DFT results

Formula, Symmetry, System, measured, Method, Remark, Result
cubic Ir1 O2, Pa-3, "(001) face, 4.9 Å thick film", -, PBE, -, workfunction 5.49 eV
orthorhombic Ba2 Mo1 O8 Ru1 Sr2, Amm2, -, -, PBE, -, mean Mo–neighbor distance (6 nearest neighbors) 1.972 angstrom
orthorhombic Al6 Nb1 W1, Cmmm, "neutral Al vacancy (site 3 of 3), simulation box of 32 atoms", -, r2SCAN, -, average DOS within approximately ±0.4 eV of the Fermi level 0.134 states/eV per atom
orthorhombic Ag2 As1 Cl1 Tl2, Pmn2_1, -, -, SevenNet-0 (machine-learned potential), -, E_form -0.26 eV atom⁻¹
trigonal Al1 Ga1 N1 P1, P3m1, "(11-20) face, 8.7 Å thick film", -, PBE+D3, -, ionization potential (IP) 4.97 eV
AlCl3, C2/m, -, -, r²SCAN+D4, -, harmonic average of the effective mass of holes over crystal directions 1.574 m0
tetragonal As2 Ba1 Mn2, I4/mmm, "neutral Ba vacancy, 25-atom supercell, referenced to the pure elements", -, PBEsol, -, ΔEf 3.19 eV
MnP-type NiGe, -, "(010) face, 7.0 Å thick film", -, LDA (VWN), doubtful: it includes the strain energy of another functional's geometry, surface energy 1.79 J/m²
Ga2AlP2As, P3m1, "(11-20) surface, 5.9 Å film", -, PBEsol, -, surface energy 0.89 J/m²
trigonal ordered Sc0.5Al0.5N, P3m1, "(11-20) face, 6.7 Å thick film", -, WC, doubtful: it includes the strain energy of another functional's geometry, surface energy 1.60 J/m²
orthorhombic Mo1 Nb1 Se8 W2, Pmm2, -, -, PBE+D3(BJ), -, E_form -0.66 eV atom⁻¹
C-type Lu2Si2O7, -, "(110) face, 15.9 Å thick film", -, PW91, -, ionization potential (IP) 6.54 eV
ZrN, P63/mmc, -, ZrN (Fm-3m): formation enthalpy -365.3 kJ/mol (298.15 K), r2SCAN, -, E_form -1.90 eV atom⁻¹
rutile SnO2, P42/mnm, "(001) surface, 8.0 Å film", SnO2 (P42/mnm): band gap 3.5 eV (n-type electrode), PBE0@PBE, -, calculated lowest direct bandgap 2.955 eV
tetragonal Li3 P1 S2 Se2, P-42_1m, "(100) face, 6.2 Å thick film", -, LDA, doubtful: it includes the strain energy of another functional's geometry, surface energy 0.38 J/m²
Ba2SrCaTi4O12, I4/mmm, -, -, PBEsol, -, electron band mass 0.55 m0
orthorhombic O2 Si1, Pna2_1, "neutral Cu interstitial defect, simulation box of 24 atoms", -, PBEsol, -, total spin magnetic moment of the cell 0.999 μ_B; maximum spin magnetic moment on a single atom 0.238 μ_B
trigonal S5 Se1 Sn3, P3m1, "substitutional P on the Se site, 1 of 4 replaced", -, PBEsol+D3, "doubtful: the moment doesn't fit the electron count, so bands are partly filled on this k-mesh", total spin magnetic moment of the cell 0.768 μ_B; maximum spin magnetic moment on a single atom 0.124 μ_B
NiAgAl2, R-3m, "(11-20) surface, 8.4 Å film", -, EAM (force field), -, surface energy 1.20 J/m²
KNaLa2Ti4O12, Imm2, -, -, RPBE, doubtful, harmonic average of the effective mass of holes over crystal directions 1.302 m0
Zr2Ti3N5, R-3m, "V substituting for Ti (site 1 of 2), 1 in 12", -, r2SCAN, -, "a 3.094 angstrom; lattice parameter c 37.89 angstrom; ⟨dNN⟩ (dopant site, 6-fold coordination) 2.148 angstrom; relative variation of the volume per atom -0.423 %"
Pd, Fm-3m, "(111) surface, 4.5 Å film", -, LDA, -, average DOS within approximately ±0.2 eV of the Fermi level 2.338 states/eV per atom
C40 HfSn2, -, "(0001) face, 12.6 Å thick film", -, PBEsol, -, average DOS within approximately ±0.2 eV of the Fermi level 0.566 states/eV per atom
hexagonal Al1 In1 S3, P6_3/mmc, "(10-10) face, 13.5 Å thick film", -, HSE06@PBE, -, calculated lowest direct bandgap 1.830 eV
rhombohedral As1 Ga1 In1 N1, R3m, "(11-20) face, 3.8 Å thick film", -, LDA, -, ionization potential (IP) 5.57 eV
orthorhombic H4 Mo1 N2 Si1, Amm2, "freestanding sheet, 1 layer thick", -, rev-vdW-DF2, -, E_form 0.09 eV atom⁻¹
monoclinic ordered Ta0.25Nb0.75P, C2, "substitutional O on the P site (site 3 of 3), 1 of 16 replaced", -, PBE, doubtful: it includes the strain energy of another functional's geometry, substitutional energy -0.29 eV
CdHgS2, P3m1, "(11-20) surface, 8.3 Å film", -, rev-vdW-DF2, -, ionization potential (IP) 6.11 eV
monoclinic As1 Br1 Sb4 Te4, Cm, "freestanding sheet, layer count 2", -, vdW-DF-cx, doubtful, electron affinity χ 4.82 eV
TiTaSi4, P21/m, "(010) surface, 3.6 Å film", -, RPBE, doubtful: it includes the strain energy of another functional's geometry, surface energy 1.51 J/m²
ilmenite-type ZnSnO3, -, -, "a = 5.284, c = 14.091 Å (powder, X-ray diffraction)", PBEsol, -, ρ_calc 6.776 g cm⁻³; average nearest-neighbor distance 2.030 angstrom; a 5.302 angstrom; lattice parameter c 14.02 angstrom; mean Zn–neighbor distance (6 nearest neighbors) 2.153 angstrom
trigonal Se1 Te1 Zr1, P3m1, "neutral Se vacancy, simulation box of 27 atoms", -, PBE+D3(BJ), -, mean radial displacement of the defect's first coordination shell (positive outward) 0.292 angstrom; maximum host-atom displacement 0.293 angstrom